Computed values

| Formula | Symmetry | System | Functional | Remark | Result | expt. |
|---|---|---|---|---|---|---|
| methylated amorphous SiO2 (a model of SiOCH), with 2.8 Si-CH3 and 1.4 OH per nm², carrying the product of O-H* + Ru(dmbd)(CO)3 → O-Ru(CO)3(dmbd·H)* | - | reaction Ru(CO)3(dmbd·H)* + H2 → Ru(CO)2(dmbd·H)(H2)* + CO, slab cell with a surface area of 1.45 nm² | r2SCAN+rVV10 | not checked against measurements; one patch of a glass that a learned potential made; the slab may have a lower form | adsorbed-product state energy with respect to the isolated reactants 0.89 eV; ΔEr for non-interacting reactants going to non-interacting products 1.06 eV; ΔE_des (gaseous product) 0.17 eV | - |
| amorphous In-Zn oxide (In:Zn = 5:1) | - | In atom (bonded to 6 O at 2.09 to 2.37 Å), defect-free, quenched sample 2 | HSE06 on r2SCAN geometries | such values missed their lab check, which had only other elements; a learned potential made the glass | ¹¹⁵In quadrupolar coupling constant C_Q -240 MHz | - |
| CaF2 | Fm-3m | As on Ca's site | DD-RSH-CAM | this charge state isn't settled | nearest-neighbour As–F distance, charge state -1 2.10 angstrom; arsenic displacement from the lattice site in the -1 charge state 1.14 angstrom; nearest-neighbour As–F distance, charge state -2 2.12 angstrom; arsenic displacement from the lattice site in the -2 charge state 1.01 angstrom; nearest-neighbour As–F distance, charge state -3 2.22 angstrom; arsenic displacement from the lattice site in the -3 charge state 1.18 angstrom | - |
| the gas-phase silylation MoO2F2 + SiH2Cl2 → MoO2(SiHCl2)F + HF | - | - | transition-state theory with Eckart tunneling on ωB97M-V//ωB97X-D3(BJ) | not checked against measurements | log₁₀ reaction probability per collision (100 °C, high-pressure limit) -29.6; log₁₀ reaction probability per collision (200 °C, high-pressure limit) -24.4; log₁₀ reaction probability per collision (300 °C, high-pressure limit) -21.0; log₁₀ reaction probability per collision (400 °C, high-pressure limit) -18.6 | - |
| HfO2 (polar orthorhombic Pca2₁) doped with Ca on 3.12% of the cation sublattice and charge-balanced by vacancies on 1.56% of O sites | - | (001) film, +3% biaxial strain, Hf31CaO63 SQS cell, single domain, axis 1 = long axis, axis 3 ∥ P (fluorite reference) | r2SCAN+rVV10 | - | e33 (clamped-ion) 0.50 C/m2; internal-strain contribution to the piezoelectric constant e33 -3.04 C/m2; clamped-ion elastic stiffness C33 414 GPa | - |
| α-Al2O3 | - | vanadium on the Al site | hybrid DFT (HSE06) | - | nearest-neighbour V–O distance, charge state +2 1.75 angstrom; vanadium displacement from the lattice site in the +2 charge state 0.02 angstrom; nearest-neighbour V–O distance, charge state +1 1.79 angstrom; vanadium displacement from the lattice site in the +1 charge state 0.04 angstrom; nearest-neighbour V–O distance, charge state 0 1.93 angstrom; vanadium displacement from the lattice site in the 0 charge state 0.01 angstrom | - |
| a-InGaZnO4 at a low density of 5.24 g/cm³ | - | O atom (bonded to 1 In, 1 Ga and 1 Zn; to 1 In, 1 Ga and 2 Zn without the defect; 3.94 Å from the defect) at an O vacancy holding one H (charge -1; as H on metal; the missing O was bonded to 2 In and 1 Ga; nearest metals Ga at 1.8 Å, In at 2.2 Å, In at 2.5 Å, Ga at 3.2 Å and In at 3.5 Å) | HSE06 on r2SCAN geometries | such values missed their lab check; a learned potential made the glass; metals trap two of the electrons, and in HSE06 such forms are almost never as stable as charge +1; includes a lasting rearrangement of the glass | ¹⁷O C_Q 4.12 MHz | - |
| hexagonal ScPtIn | P-62m, hexagonal | - | DFT (r2SCAN) | - | a 7.560 angstrom; lattice parameter c 3.530 angstrom | a = 7.546, c = 3.483 Å (single crystal, single-crystal X-ray diffraction) |